Simulation summary

crystal, symmetry, case, method, remark, result, measured
cubic Tl2Cd2(SO4)3 (thallium cadmium sulfate), P2_13, -, "HSE06, corrected for spin-orbit coupling", -, theoretical least direct gap 5.82 eV, -
rhombohedral Sn4As3, R-3m, -, optB88-vdW, "the same as without the splitting, since it is a metal in optB88-vdW", highest phonon at Γ with LO-TO splitting 163 cm⁻¹, -
USi2, I41/amd, -, LAK, in its own antiferromagnetic order, net moment 0.00 μB/atom, -
CaMgSi, Pnma, -, AM05, -, longitudinal speed of sound 6.88 km/s; transverse speed of sound 4.27 km/s; Debye temperature 497 K, -
T′-phase neodymium cuprate, -, -, AM05, -, lattice constant a 3.924 Å; lattice constant c 12.206 Å, a = 3.94 Å
B2 TiRu, Pm-3m, -, vdW-DF2, -, energy of formation -0.76 eV/atom, formation enthalpy -154 kJ/mol (by calorimetry)
cubic MnIrSn, F-43m, -, r²SCAN, -, cohesive energy 4.84 eV per atom, -
LBO (LiB3O5), Pna21, -, PBE, -, lattice constant a 8.513 Å; lattice constant b 7.406 Å; lattice constant c 5.255 Å, "a = 8.446, b = 7.375, c = 5.175 Å (223 K, diffraction, on the paper's own axes)"
C15 CaAl2, Fd-3m, -, OFR2, -, elastic constant C33 122 GPa; elastic constant C44 43.6 GPa; elastic constant C66 43.6 GPa, -
Pr2Te4O11, C2/c, -, rev-vdW-DF2, -, lattice constant a 12.737 Å; lattice constant b 5.257 Å; lattice constant c 16.381 Å; cell angle β 106.29 degrees, -
B2 cobalt aluminide, -, -, r²SCAN, -, lattice constant a 2.831 Å, a = 2.854 Å (β)
orthorhombic AlO(OH) (aluminum oxyhydroxide), Pmn2_1, -, "B3LYP, Reuss's bound, as under hydrostatic pressure", -, bulk modulus 130 GPa, "bulk modulus 152 GPa (powder, static compression)"
tetragonal K2Ce(PO4)2, I4_1/amd, -, revPBE, -, volume 17.0 Å³/atom, volume 15.86 Å³/atom (diffraction)
wulfenite (lead molybdate), I4_1/a, -, r2SCAN+D3, D3 may have made this false; the highest polar mode's, TO phonon at Γ 769 cm⁻¹, -
alpha-Al2O3, R-3c, -, r2SCANh, -, theoretical band gap 8.17 eV, band gap 8.8 eV
tetragonal Bi2O2Se (bismuth oxyselenide), I4/mmm, structure from r2SCAN relaxation, DD-RSH-CAM with spin-orbit coupling, -, theoretical least direct gap 1.67 eV, -
tetragonal CeB4 (cerium tetraboride), P4/mbm, -, r²SCAN, -, net moment 0.00 μB/atom, -
rhombohedral Th3N4 (thorium(IV) nitride), R-3m, -, SCAN, -, energy of formation -1.80 eV/atom, formation enthalpy -1298 kJ/mol (298 K)
fluorite-type cobalt disilicide, -, -, r²SCAN, -, energy of formation -0.40 eV/atom, formation enthalpy -102.9 kJ/mol
AlB2-type HfB2, P6/mmm, -, HSEsol, -, volume 9.7 Å³/atom, volume 9.90 Å³/atom (diffraction)
KSb5S8, Pc, on the r2SCAN+rVV10 structure, HLE17, -, theoretical least direct gap 2.00 eV, optical gap 1.82 eV (crystalline)
chalcopyrite zinc germanium phosphide, I-42d, -, r2SCAN0, -, theoretical band gap 2.69 eV, "band gap 2.0 eV (single crystal, absorption edge and electroreflectance)"
triclinic WOF4 (tungsten oxytetrafluoride), P-1, -, PBE0, it relaxed far from the starting structure, lattice constant a 5.828 Å; lattice constant b 9.173 Å; lattice constant c 9.255 Å; cell angle α 110.10 degrees; cell angle β 90.84 degrees; cell angle γ 90.76 degrees, -
chalcopyrite zinc tin phosphide, I-42d, -, optB86b-vdW, without LO-TO splitting, top optical phonon 345 cm-1, -
tetragonal Ba2ZrS4, I4/mmm, -, r²SCAN, -, lattice constant a 4.981 Å; lattice constant c 15.828 Å, "a = 4.854, c = 15.911 Å (single crystal, 100 K, single-crystal X-ray diffraction)"
CoNb2O6, Pbcn, -, r²SCAN, -, volume 11.3 Å³/atom, volume 11.32 Å³/atom (diffraction)
hexagonal phosphorus pentoxide, R3c, -, optB88-vdW, -, lattice constant a 10.009 Å; lattice constant c 13.536 Å, "a = 10.31, c = 13.3 Å (metastable rhombohedral, hexagonal axes)"
hexagonal Cs2W3O9(TeO3), P6_3, -, "revPBE, Reuss's bound, as under hydrostatic pressure", -, bulk modulus 26 GPa, -
L21 Ru2VSi, -, -, r2SCAN0, -, theoretical band gap 0.72 eV, -
orthorhombic Fe4O5, Cmcm, -, BEEF-vdW, in its own antiferromagnetic order, net moment 0.00 μB/atom, -
scandium aluminate perovskite, Pnma, -, LDA, -, isotropic shear modulus 132 GPa; isotropic Young's modulus 334 GPa; isotropic Poisson's ratio 0.264; elastic constant C11 472 GPa; elastic constant C12 167 GPa; elastic constant C13 152 GPa, "shear modulus 140 GPa (perovskite, isotropic aggregate value)"
demicheleite-(Cl) (bismuth sulfochloride), Pnma, lattice parameters and atomic positions from r2SCAN+rVV10, G0W0@HSE06, -, theoretical least direct gap 3.07 eV, band gap 1.89 eV (SbSI type)